Calculated properties

r²SCAN+rVV10 gives cubic spinel Rh2CuO4 a largest spin moment on one atom of 0.366 μB. In experiments on Rh2CuO4 (I41/amd), the ordered moment is 0.56 μB (for Cu, reduced by quantum fluctuations, at 4 K, by neutron diffraction, on a powder). PBE predicts that AlGaScHf [Imma] has a density of states within about 0.4 eV of the Fermi level of 0.794 states/eV per atom. rSCAN gives Ca12Si3GeO4 [Pmm2] (remark: doubtful: the gap is so narrow that the bands may be inverted) a hole mass (harmonic mean over directions) of 0.085 m_e. PBEsol predicts that a neutral arsenic vacancy defect (next to 1 Al and 3 B) in Al4B2As3Sb3 [P3m1] (supercell size: 36 atoms) has a mean outward shift of the defect site's first shell of neighbours of 0.216 Å and a largest shift of a host atom of 1.093 Å. optB88-vdW predicts that cubic SnBaO3 (remark: doubtful) has a shear modulus (Hill average) of 95.78 GPa, a Young's modulus (Hill average) of 235.2 GPa, an elastic constant C11 of 270.9 GPa, an elastic constant C12 of 80.64 GPa, an elastic constant C44 of 96.23 GPa and a Poisson's ratio (Hill average) of 0.228. In the lab, it shows a shear modulus of 99.9 GPa (cubic, ceramic, 298 K, about 95% dense), a Young's modulus of 244 GPa (cubic, ceramic, 298 K, about 95% dense) and a Poisson's ratio of 0.22 (cubic, ceramic). PBE+D3(BJ) gives demicheleite-(Cl) (BiSCl) a lattice constant a of 7.780 Å, a lattice constant b of 3.988 Å, a lattice constant c of 9.750 Å, a density of 6.071 g/cm³, a mean distance to the nearest neighbour of 2.731 Å and a mean distance from S to its 3 nearest neighbours of 2.689 Å. When it is measured, a = 7.751, b = 3.995, c = 9.992 Å (diffraction, on the paper's own axes) and the density is 6.04 g/cm³ (298 K, X-ray). PET-OMat-S (machine-learned potential) gives AlCu2Co2 [I4/mmm] a bulk modulus of 159 GPa. PBE predicts that a (001)-oriented surface of delta-HfN (13.6 Å slab) has a mean distance to the nearest neighbour of 2.222 Å, a distance between the film's outermost nuclei of 11.52 Å and a shortest distance between two atoms of 2.127 Å. PBE+D4 predicts that a sheet of delta-GaSe [P63mc] (3 layers) has an electron affinity of 4.2 eV. Measurements on GaSe (phase not stated) find an electron affinity of 3.35 eV. PBE+D3(BJ) predicts that a tin dopant on a bismuth site (8-fold site) in Bi2SO5 [Aem2] (on 1 of 8 sublattice sites) (remark: doubtful) has a largest spin moment on one atom of 0.136 μB. PBEsol gives Zr5C2N3 [R-3m] a formation energy of -1.6 eV/atom. PBE0@PBE predicts that an ultrathin sheet of GaSBr [Pmmn] (number of layers: 1) has an electron affinity of 4.3 eV. PBEsol predicts that a zirconium dopant on a lutetium site in half-Heusler NiLuSb [F-43m] (on 1 of 8 sublattice sites) has a substitution energy of 0.5 eV. HSE06@PBE gives a (010)-oriented surface of Ga2InAs3 [Imm2] (18.3 Å slab) a computed band gap of 1.2 eV. r²SCAN+D4 gives In6Te2SeS3 [Cm] a hole mass (harmonic mean over directions) of 0.300 m_e and an energy of mixing from In2SeS and In2TeS in the R3m structure of -1.500 meV/atom. LDA predicts that an oxygen dopant on a nitrogen site in MoN [P63/mmc] (doped with 25% oxygen) has a density of states within about 0.4 eV of the Fermi level of 0.595 states/eV per atom. AM05 gives a neutral aluminum vacancy defect (site 4 of 4) in Al4Ga2PAs5 [Cm] (supercell size: 36 atoms) (remark: doubtful) a net spin moment of the cell of 0.248 μB and a largest spin moment on one atom of 0.040 μB. PBEsol predicts that HfSnO4 [Cmmm] has a volume of 12 Å³/atom. PBEsol gives a neutral aluminum vacancy defect (site 3 of 5) in Al5GaP6 [Cm] (36-atom host supercell, chemical potentials taken from the elemental phases) (remark: doubtful) a formation energy of 5.2 eV. LDA gives neutral gallium on the aluminum site (site 2 of 2) in Al2GaIn3N6 [P3m1] (36-atom host supercell, chemical potentials taken from the elemental phases) (remark: doubtful: it includes the strain energy of another functional's geometry) a formation energy of 1.7 eV. LDA predicts that a (110) film of CoSi2 (about 8 Å thick) has a density of states within about 0.2 eV of the Fermi level of 0.654 states/eV per atom. SCAN gives BaPbMoWO8 [I-4] a formation energy of -2.4 eV/atom. PBE predicts that F substituting for O (site 2 of 4) in Ag2PdP2O7 [C2/c] (1 in 14) (remark: doubtful) has a net spin moment of the cell of 1 μB and a largest spin moment on one atom of 0.337 μB. PBE gives the (11-20) surface of CoNiAs2 [P-3m1] (5.4 Å film) a work function of 4.9 eV. PBE predicts that the (100) surface of theta-Al2O3 [C2/m] (11.6 Å film) has an electron affinity of 2.6 eV. Measurements on Al2O3 (phase not stated) find an electron affinity of 1.92 eV. WC gives neutral silicon on the palladium site in NiPdSi4 [R-3m] (supercell size: 24 atoms) a density of states within about 0.4 eV of the Fermi level of 0.312 states/eV per atom. PBEsol gives Ruddlesden–Popper NiK2F4 a largest spin moment on one atom of 1.537 μB. Experimentally, NiK2F4 (I4/mmm) has an ordered moment of 2 μB (NiK2F4 type, for Ni). PBE gives MgCdO2 [R-3m] a volume of 12 Å³/atom. r2SCAN gives a (100)-oriented surface of tetragonal Fe2As (7.3 Å slab) a work function of 4.7 eV. PBEsol predicts that a (010)-oriented surface of VNiTe4 [P21/m] (3.6 Å slab) has a surface energy of 0.4 J/m2. r2SCAN predicts that the (110) surface of TiNbGe4 [F222] (6.5 Å film) has a work function of 4.5 eV. rVV10 gives a sheet of GaAsP2Se6 [R3] (1 layer) an electron affinity of 4.4 eV.